DFT-PBEsol run on CeCoSiGe₂ (I4mm, no. 107) finished: density of states within about 0.4 eV of the Fermi level = 1.915 states/eV per atom, highest zone-centre vibration of the computed cell = 403.4 cm⁻¹, energy of mixing from CeCoGe3 and CeCoSi3 in the I4mm structure = 20.61 meV/atom
DFT (LDA) run on La₆Sc₂SO (Fm3̄m, no. 225) finished: volume = 28.2 Å³/atom
TASK run on K₂LiAs (R3m, no. 160) (remark: doubtful) finished: hole mass (harmonic mean over directions) = 0.816 m_e
DFT-PBEsol run on Mg₂PdO₄ (Cmmm, no. 65) finished: lowest optical phonon at the zone centre (negative if imaginary) = 164.9 cm⁻¹, mean electronic relative permittivity = 4.839, long-wavelength refractive index (mean over directions) = 2.200
DFT-r2SCAN run on SrAl4O7 (C2/c), +2% uniaxial strain along [010] finished: calculated smallest direct gap = 4.325 eV; vs lab value: SrAl4O7 (C2/c): optical gap 5.11 eV (powder, doped with 15% Dy3+, combustion synthesis, UV absorption)
EAM (force field) run on ZrPd₅ (Cmmm, no. 65) (remark: without LO-TO splitting) finished: highest zone-center phonon frequency = 215 cm-1
DFT-HSE06 run on Cd₃Zn₃S₄Se₂ (P3m1, no. 156) finished: calculated smallest direct gap = 2.219 eV, hole mass (harmonic mean over directions) = 0.428 m_e
DFT-r2SCAN run on PtGe2 (Fm-3m) (remark: without LO-TO splitting) finished: highest zone-center phonon frequency = 168 cm-1
DFT-r2SCAN run on CaZn2Cu4 (I4/mmm) finished: calculated band gap = 0.00 eV
DFT-r2SCAN run on In₂Ga₂As₃Sb (P3m1, no. 156), +0.8% uniaxial deformation along [11̄00] (remark: without LO-TO splitting) finished: highest zone-center phonon frequency = 250 cm-1
DD-r²SCANH run on CaSWO6 (P3) finished: calculated smallest direct gap = 5.780 eV
DFT-HSE06 run on LaAlOTe2 (Pca21) finished: formation energy = -1.81 eV/atom
DFT-HSE06 run on CaO (F-43m) finished: calculated smallest direct gap = 5.356 eV; vs lab value: CaO (NaCl structure, Fm-3m): smallest direct gap 6.88 eV (2 K, at X)
SevenNet-0+D3(BJ) (machine-learned potential) run on In2NP (P3m1), -1.5% biaxial strain in the (0001) plane finished: lowest optical phonon at the zone centre (negative if imaginary) = 15.58 cm⁻¹
DFT-PBEsol run on BaPdGe3 (I4mm) (remark: without LO-TO splitting) finished: highest zone-center phonon frequency = 205 cm-1
DFT-PBEsol run on SbAu₃ (Pmmn, no. 59) (remark: without LO-TO splitting) finished: highest zone-center phonon frequency = 141 cm-1
PET-OMat-S (machine-learned potential) run on SrPdSn₂Si (I4mm, no. 107) finished: shear modulus (Hill average) = 23.02 GPa, Young's modulus (Hill average) = 61.49 GPa, elastic constant C11 = 79.20 GPa, elastic constant C12 = 49.22 GPa, elastic constant C13 = 53.54 GPa, elastic constant C33 = 92.39 GPa
DFT-r2SCAN run on beryllium telluride (P4₂/mnm, no. 136) (remark: without LO-TO splitting) finished: highest zone-center phonon frequency = 504 cm-1; vs lab value: BeTe (F-43m): highest zone-centre phonon 461 cm⁻¹ (film, Raman scattering)
TASK run on Y₂LuAlO₆ (R3̄, no. 148), ε_biax = +2% in the (101̄0) plane finished: calculated band gap = 6.14 eV
mTASK run on BaCdOSe (P6₃mc, no. 186) finished: hole mass (harmonic mean over directions) = 0.562 m_e
PBE0-1/3 run on CdHg2Zn3Te6 (Pmm2) finished: calculated band gap = 2.35 eV
DFT-r2SCAN run on magnesium germanium nitride (P3m1, no. 156) finished: calculated band gap = 0.61 eV; vs lab value: MgGeN2 (Pna21): band gap 4.28 eV (film, optical transmittance)
MACE-MPA-0 (machine-learned potential) run on AlIn₃N₂PAs (Pm, no. 6) finished: highest zone-centre vibration of the computed cell = 522.7 cm⁻¹, energy of mixing from In4N2PAs and Al4N2PAs in the Pmm2 structure = 26.29 meV/atom
DFT-r2SCAN run on RaSe₂ (C2/c, no. 15) (remark: doubtful) finished: mean electronic relative permittivity = 5.607, long-wavelength refractive index (mean over directions) = 2.368